KNaS6Ta2 in P4/mmm, No. 123 / HSE06 hybrid DFT / theoretical bandgap energy 0.00 eV
Hf2N3Ti in P-3m1, No. 164 / DFT (PBEsol) / theoretical bandgap energy 0.00 eV
tin(IV) oxide in P6222, No. 180 / DFT (PBE) / theoretical bandgap energy 1.80 eV; vs experiment: SnO2 (rutile, P42/mnm): band gap 3.7 eV (0 K)
1T-hafnium(IV) selenide in P-3m1, No. 164, -0.8% biaxial strain in the (0001) plane / B3PW91 / theoretical bandgap energy 1.30 eV; vs experiment: unstrained HfSe2 (CdI2-type layered hexagonal, P-3m1): band gap 1.22 eV (single crystal, 300 K, optical absorption)
Mo2TaW3 in Cm, No. 8, -1% uniaxial strain along [010] / DFT (PBEsol) / theoretical bandgap energy 0.00 eV
MgZnSbI in P3m1, on the lattice of MgZnAsI / PBE+D3 / theoretical bandgap energy 0.00 eV
AlGa3O6 in R3 / HSE06@PBE / theoretical bandgap energy 4.66 eV; vs experiment: Al0.5Ga1.5O3 (alloy, monoclinic beta, C2/m): band gap 5.15 eV (film, XPS energy loss onset)
MnFePt6 in P4/mmm, +1% biaxial strain in the (001) plane / DFT (PBE) / theoretical bandgap energy 0.00 eV
CsGeI6Rb in F-43m, No. 216 / HSE06 hybrid DFT / theoretical bandgap energy 0.00 eV
Ag2Pt3Ru5 in Cmmm, No. 65, +3% uniaxial strain along [100] / DFT (PBE) / theoretical bandgap energy 0.00 eV
As5Ga8P3 in P2, No. 3, -0.75% uniaxial strain along [100] / DFT (PBEsol) / theoretical bandgap energy 0.91 eV
SnO, sheet, +1.5% uniaxial strain along a shortest lattice vector / r2SCAN meta-GGA / theoretical bandgap energy 3.40 eV
Hf3O8Sn in C2/m, No. 12, on the lattice of SnGe3O8 / HSE06@PBE (remark: doubtful: the cells may differ in a second way, such as a distortion that only some of them made, so their differences needn't come from the stated change) / theoretical bandgap energy 5.58 eV
BrPSn in P3m1, No. 156, at 2 GPa / DFT-LDA / theoretical bandgap energy 0.30 eV
GeO2Zn in Cmc21, No. 36, on the lattice of SnGeO2 / rev-vdW-DF2 / theoretical bandgap energy 0.95 eV
Al2As2GaInSb2 in Pm, No. 6, -2.4% biaxial strain in the (001) plane / HSE03 (remark: doubtful: the step to a band edge, which was taken from another method's bands, may not hold here) / theoretical bandgap energy 0.00 eV
Cd2GaIn3O8 in R-3m, No. 166 / HSE06@PBE / theoretical bandgap energy 2.34 eV
Co2Ir in Immm, No. 71, +3% biaxial strain in the (010) plane / DFT (PBE) / theoretical bandgap energy 0.00 eV
dipotassium sodium aluminum hexafluoride in Fm-3m, No. 225 / HSE06@PBE / theoretical bandgap energy 9.40 eV
CoZn in P-6m2, No. 187 / WC / theoretical bandgap energy 0.00 eV
aluminium trichloride in R-3, No. 148, on the lattice of FeCl3 / rVV10 / theoretical bandgap energy 4.70 eV
β-trigermanium tetranitride in P63/m, No. 176, started as P63/m / revTPSS / theoretical bandgap energy 1.92 eV
Ag2O4PdSi in I-4m2, No. 119 / DFT (PBEsol) / theoretical bandgap energy 0.00 eV
I2MoP2W in Pmc21, No. 26, +2% uniaxial strain along [001], other dimensions held / DFT-LDA / theoretical bandgap energy 0.00 eV